Formula, Space group, System, Theory, Remark, Result, experimental value
zinc-blende BP, F-43m, -, WC, -, hole mass (harmonic mean over directions) 0.279 m_e, -
In2NP, R3m, at 1 GPa, PBE, -, volume 20.7 Å³/atom, -
Al4TiW, Amm2, uniaxial strain ε = -1% along [001], PBEsol, -, "density of states within about 0.2 eV of the Fermi level 0.590 states/eV per atom; energy relative to the unstrained cell 0.603 meV/atom; uniaxial stress, positive in tension -1.382 GPa", -
O8TiV2W, P2/m, at 2 GPa, PBE, -, lattice constant a 4.677 Å; lattice constant b 2.898 Å; lattice constant c 9.354 Å; density 6.046 g/cm³; mean distance to the nearest neighbour 1.935 Å; shortest distance from V to its first shell of neighbours 1.901 Å, -
AlAsBiIn, Pmm2, constrained to the InAlAsSb lattice, PET-MAD-S 1.6 (machine-learned potential), -, lowest optical phonon at the zone centre (negative if imaginary) 46.58 cm⁻¹, -
Al3Fe, Pm-3m, -3.6% biaxial strain in the (110) plane, PBE, doubtful, density 4.331 g/cm³; mean distance to the nearest neighbour 2.587 Å; shortest distance from Fe to its first shell of neighbours 2.587 Å; longest distance from Fe to its first shell of neighbours 2.770 Å; strain normal to the (110) plane 3.228 %, unstrained Al3Fe (C2/m): density = 3.89 g/cm³
InN6Sc2Y3, P3m1, -, PET-OMAD-S (machine-learned potential), -, lowest optical phonon at the zone centre (negative if imaginary) 77.16 cm⁻¹, -
lanthanum lutetium oxide, Pnma, -, r2SCAN, -, electron effective mass 2.04 m_e, -
BaSrP4O12, P2/m, -, PBEsol, -, electron effective mass 0.54 m_e, -
TaVS5, Amm2, -, PBE, -, formation energy -0.48 eV/atom, -
PbZnS2, P-6m2, -, LDA, -, electron effective mass 0.56 m_e, -
Ba2CuLa2O6, I4/mmm, -, PET-OMat-S (machine-learned potential), without LO-TO splitting, highest zone-center phonon 624 cm-1, -
Cd2Zn2S3Se, P3m1, on the lattice of Mg2Zn2S3Se, HSE06@PBE, -, theoretical smallest direct gap 2.248 eV, -
Ge2SbTa, R3m, (0001) plane strained biaxially by +2%, r2SCAN, -, lattice constant a 3.801 Å; lattice constant c 20.49 Å; density 8.702 g/cm³; mean distance to the nearest neighbour 2.667 Å; shortest distance from Ge to its first shell of neighbours 2.582 Å; longest distance from Ge to its first shell of neighbours 2.668 Å, -
HfMoS3, P2_1/m, -, PBEsol, -, density of states within about 0.2 eV of the Fermi level 0.273 states/eV per atom, -
GeIn2Te4, R-3m, -, LDA, -, volume 27.9 Å³/atom, -
NbMo, Pm-3m, -, revTPSS, without LO-TO splitting, highest zone-center phonon 263 cm-1, -
costibite (cobalt antimony sulfide), -, at 7.5 GPa, PBEsol, -, lattice constant a 3.517 Å; lattice constant b 4.705 Å; lattice constant c 5.671 Å; density 7.528 g/cm³; mean distance to the nearest neighbour 2.277 Å; shortest distance from S to its first shell of neighbours 2.207 Å, "CoSbS (Pmn21): a = 3.608, b = 4.873, c = 5.852 Å (diffraction, on the paper's own axes); CoSbS (costibite, Pmn21) at ambient pressure: density = 6.89 g/cm³ (calculated from X-ray cell)"
LuMg8Rb2Sb8Y, C2/m, (001) plane strained biaxially by -2%, r2SCAN0, -, theoretical smallest direct gap 1.916 eV, -
AlGaN3Sc, I4mm, (001) plane strained biaxially by -3%, revPBE, -, volume 9.9 Å³/atom, -
ordered Hf0.25Zr0.75S2, Amm2, -, PBEsol, -, electron effective mass 0.16 m_e, -
zinc-blende indium(III) phosphide, F-43m, (001) plane strained biaxially by -0.5%, PBE, -, theoretical smallest direct gap 0.451 eV, InP (F-43m): band gap = 1.3 eV (p-type)
ordered Hf0.5Zr0.5O2, Pc, uniaxial strain ε = -1% along [100], r2SCAN, -, volume 11.6 Å³/atom, -
C5Ge3Sn3Ta5, P3m1, -, LDA, -, density of states within about 0.4 eV of the Fermi level 0.555 states/eV per atom, -